compound	space group	system	theory	volume [Å³/atom]	expt.
Pb3SnS2Se2	Cmmm, no. 65	-	LDA	25.7	-
TaAgAl	Imma, no. 74	-	r²SCAN	16.3	-
ZnGePAs	Cc, no. 9	-	PET-OMat-S (machine-learned potential)	21.9	-
AlB2N2P	I-4m2, no. 119	under 5 GPa pressure	GGA-PBEsol	9.1	-
Ti2InN	R-3m, no. 166	-	SOGGA	14.0	-
Hg4Se2STe	Amm2, no. 38	-	r²SCAN	30.1	-
IrPt4	I4/m, no. 87	under uniaxial strain of +2% in the [110] direction	LDA	14.7	-
K2Ti2F4BrCl3	I4mm	-	r²SCAN	21.5	-
Pd2AuZn3	P4/mmm, no. 123	(001)-plane biaxial strain: +0.5%	PET-OMAD-S (machine-learned potential)	14.2	-
Ba2LaHfO6	C2/m, no. 12	-	HSEsol	16.2	-
La2AgAuO6	Pm, no. 6	-	GGA-PBEsol	14.8	-
Hg3ZnSe2Te2	Amm2, no. 38	-	LDA	29.3	-
CdCuO2	I-42d, no. 122	-	r2SCAN+rVV10	13.4	-
Hf7Ir	I4/mmm, no. 139	-	r²SCAN	20.6	-
CdHgSeTe	Pm, no. 6	-	Stillinger-Weber (force field)	30.8	-
CdBi2PbO6	R3, no. 146	-	SCAN+rVV10	15.0	-
ZnSnTe2	R-3m	-	LDA+SOC	25.8	-
NaBaBiWO6	F-43m, no. 216	-	vdW-DF2	16.2	-
1T-TiSe2	-	-	rVV10	22.4	volume 21.60 Å³/atom (diffraction)
MnO2	Pnnm, no. 58	under 4.5 GPa pressure	r²SCAN	9.0	MnO2 (P42/mnm) at ambient pressure: volume 9.30 Å³/atom (diffraction)
FrRb2Ag3Bi2	R-3m, no. 166	-	rev-vdW-DF2	35.6	-
Sn5Ge3Si2	R3m, no. 160	-	SevenNet-0 (machine-learned potential)	28.9	-
Li2HgBr4	I-42m	at 0.5 GPa	r2SCAN+rVV10	27.1	-
YAlF6	Fm-3m, no. 225	(001)-plane biaxial strain: +3%	HISS	16.5	-
Ca6Se3Te2S	C2/m, no. 12	-	MS1	28.4	-
Sc3AlN4	Cmmm, no. 65	-	HSE	10.6	-
CuAgCdGeS2Te2	P1, no. 1	-	SOGGA	24.4	-
Sn2TiS3Se3	P3m1, no. 156	-	optB88-vdW	24.1	-
LaAgOSe	P4/nmm	+2% uniaxial strain along [001]	GGA-PBEsol	19.3	-
wurtzite ZnSe	P63mc	-4.5% biaxial strain in the (10-10) plane	Stillinger-Weber (force field)	21.7	unstrained ZnSe (P63mc): volume 22.39 Å³/atom (diffraction)
AgZnVO4	I-4, no. 82	-	HISS	15.5	-
CsKPdC2	P3m1, no. 156	-	MACE-MPA-0 (machine-learned potential)	27.3	-